Simulation summary

Formula, Symmetry, System, lab value, Functional, Remark, Ionization energy [eV]
cubic zinc telluride, -, "(110) slab, film 13.1 angstroms in thickness", ionisation energy 5.75 eV ((110) face), HSEsol, -, 5.80
Sc2TiSiO7, Cm, "(010) surface, 8.8 Å film", -, RPBE, -, 6.07
rock-salt RbBr, Fm-3m, "(110) surface, 19.4 Å film", -, PBE0@PBE, -, 6.78
orthorhombic zinc monoarsenide, -, "(001) slab, film 3.8 angstroms in thickness", -, PBE+D3, -, 4.71
Sc2GeHfO7, Cm, "(010) surface, 4.4 Å film", -, BLYP, -, 5.61
ordered Cd0.5Hg0.5Te, "P3m1, no. 156", "(11-20) slab, film 4.6 angstroms in thickness", -, HSE06, -, 5.86
cubic indium nitride, -, "(110) slab, film 7.1 angstroms in thickness", -, PBE+D4, -, 5.27
3C-silicon carbide, "F-43m, no. 216", "(110) slab, film thickness: 12.3 Å, termination: H", -, rSCAN, -, 5.33
ordered Sn0.25Si0.75, "P3m1, no. 156", "(11-20) slab, film thickness: 8.1 Å, termination: H", -, PBE, -, 4.78
ordered W0.5Mo0.5S1.5Se0.5, "Pm, no. 6", "freestanding sheet, 1L", -, vdW-DF-cx, doubtful, 5.94
ordered Hf0.2Zr0.8Se2, "R-3m, no. 166", "(10-11) slab, film 8.5 angstroms in thickness", -, r2SCAN+SOC, -, 5.73
SeTeW, "P63mc, no. 186", "freestanding sheet, 1L", -, HSE03, "doubtful: the step to a band edge, which was taken from another method's bands, may not hold here", 4.84
ordered AlP0.5As0.5, "P3m1, no. 156", "(11-20) slab, film 11.9 angstroms in thickness", -, vdW-DF-C09, -, 5.42
Na3HF2, C2/m, "(100) surface, 5.0 Å film", -, PBEsol, -, 4.26
ordered Sc0.5Al0.5N, -, "slab cut parallel to the (11-20) plane, approximately 9 Å thick, {110} in cubic notation, with indium replacing the outermost aluminum", -, PW91, -, 3.60
ordered Sn0.5Ge0.5Bi2Te4, "Cm, no. 8", "freestanding sheet, 1L", -, PBE+D3, doubtful, 5.06
Sb2Se3 (antimony triselenide), -, freestanding sheet, -, PBEsol, -, 5.42
Si3N4 (silicon nitride), -, "slab cut parallel to the (0001) plane, ~7 Å thick, outermost N replaced by P", -, revPBE+D3(BJ), -, 5.57
BrNaO3, "P213, no. 198", "(001) slab, film 10.0 angstroms in thickness", -, r²SCAN, -, 7.06
diamond cubic silicon, -, "(111) slab, film thickness: 9.5 Å, termination: H", -, PBE, -, 4.84
GaS (gallium(II) sulfide), "R3m, no. 160", "freestanding sheet, 2L", GaS (P63/mmc): ionisation energy 6.5 eV (ultraviolet photoemission in ultrahigh vacuum), HSE06@PBE, -, 6.43
Al2BaTe4, "I422, no. 97", "(100) slab, film 16.9 angstroms in thickness", -, r²SCAN, -, 5.63
Mo3S4Te2, -, "neutral Vac_S (site 3 of 4) in a sheet, 27-site supercell", -, PBEsol, doubtful, 4.52
rock-salt thallium(I) bromide, -, "(001) slab, film 13.5 angstroms in thickness", -, r2SCAN+SOC, -, 5.71
CaClF, "P63/mmc, no. 194", "(11-20) slab, film 3.9 angstroms in thickness", -, r2SCAN+rVV10, -, 8.38
rock-salt barium telluride, "Fm-3m, no. 225", "(110) slab, film 9.8 angstroms in thickness", "BaTe (cubic, Fm-3m): ionisation energy 4.8 eV (298 K, photoelectric threshold)", HSE06, -, 4.50
MoSeTe, "P63mc, no. 186", "freestanding sheet, 1L", -, PBE, doubtful, 4.74
BiSbSeTe2, "Cm, no. 8", "(010) slab, film 4.2 angstroms in thickness", -, HSE06@PBE, -, 5.19
TlSe (thallium monoselenide), "I4/mcm, no. 140", "(101) slab, film 10.3 angstroms in thickness", -, PBE, "doubtful: the cells may differ in a second way, such as a distortion that only some of them made, so their differences needn't come from the stated change", 4.89
ordered Cd0.8Hg0.2S0.2Se0.8, "R3m, no. 160", "(11-20) slab, film 6.4 angstroms in thickness", -, PBE, -, 5.48
ordered Sr0.25Ca0.75O, "R-3m, no. 166", "(11-20) slab, film 6.9 angstroms in thickness", -, PBEsol, -, 3.60
antifluorite Rb2Se, Fm-3m, "(111) surface, 4.6 Å film", -, PBE+D3(BJ), -, 2.86